When Cu2CdSnTe2S2 (C2) is calculated with HSE, the volume is 26 Å³/atom.

We ran HSE06+D3 on As2S3 (P21/c) and found that its volume is 22 Å³/atom. Measurements on As2S3 (P21/c) find a volume of 23.38 Å³/atom (diffraction).

We ran r2SCAN+U on Y2CuO4 (Cmce) and found that its volume is 13 Å³/atom.

We ran HSE on Cs2SnBr6 (Fm-3m) and found that its volume is 39 Å³/atom.

When CeAuIn (P-62m) is calculated with r²SCAN, the volume is 25 Å³/atom. Experimentally, it has a volume of 24.27 Å³/atom (diffraction).

We ran r²SCAN on Hf4InC2 (Cmcm) and found that its volume is 17 Å³/atom.

We ran r2SCAN+rVV10 on Ti2Ge (P-62m) and found that its volume is 16 Å³/atom.

When TlAs (F-43m) is calculated with r²SCAN, the volume is 31 Å³/atom.

When Fe3AlH (Pm-3m) is calculated with r²SCAN, the volume is 10 Å³/atom.

When LaWO4Cl (Pnma) is calculated with r²SCAN, the volume is 16 Å³/atom.

We ran r2SCAN+rVV10 on ZnMoTeO6 (P21212) and found that its volume is 13 Å³/atom. When it is measured, the volume is 13.16 Å³/atom (293 K, diffraction).

We ran r²SCAN on Ta2Ru6B (Fm-3m) and found that its volume is 14 Å³/atom.

When BaSn2 (P-3m1) is calculated with rev-vdW-DF2, the volume is 35 Å³/atom. When BaSn2 (P-3m1) is measured, the volume is 34.65 Å³/atom (293 K, diffraction).

When Mg4MnTiO8 (P2/m) is calculated with r2SCAN+U, the volume is 11 Å³/atom.

We ran r²SCAN on Tb2MgGe3 (Pnma) and found that its volume is 22 Å³/atom.

When B1 RbF is calculated with r2SCAN0, the volume is 22 Å³/atom. Measurements on RbF (Fm-3m) find a volume of 22.43 Å³/atom (diffraction).

We ran GGA-PBEsol on Ba4Nb2O9 (P-62m) and found that its volume is 17 Å³/atom.

We ran GGA-PBEsol on Ta2Cr2C3 (R-3m) and found that its volume is 11 Å³/atom.

When Lu3Pt4 (R-3) is calculated with r²SCAN, the volume is 19 Å³/atom.

When Zr5Bi (C2/m) is calculated with r²SCAN, the volume is 23 Å³/atom.

When SnV6O12 (R-3) is calculated with r2SCAN+U, the volume is 10 Å³/atom.

We ran r²SCAN on MgPd2 (Pnma) and found that its volume is 15 Å³/atom.

We ran r²SCAN on Er4UC4 (C2/m) and found that its volume is 17 Å³/atom.

We ran r²SCAN on Dy3CS2 (C2/m) and found that its volume is 20 Å³/atom.

We ran HSE on PbNd3O6 (R-3) and found that its volume is 17 Å³/atom.

When Hf3PN (Cmcm) is calculated with r²SCAN, the volume is 15 Å³/atom.

When TbCdSn (P63/mmc) is calculated with r²SCAN, the volume is 26 Å³/atom.

When Pd6AlSe2 (I4mm) is calculated with r²SCAN, the volume is 17 Å³/atom.

We ran r²SCAN on Ag2In2SeS3 (C2) and found that its volume is 25 Å³/atom.

When Ba2Sr3CaMg2Si4O16 (P3m1) is calculated with r²SCAN, the volume is 13 Å³/atom.

When SnGe2O6 (C2/c) is calculated with HSE, the volume is 13 Å³/atom.

We ran r²SCAN on Y2FeCrO6 (P21/c) and found that its volume is 11 Å³/atom.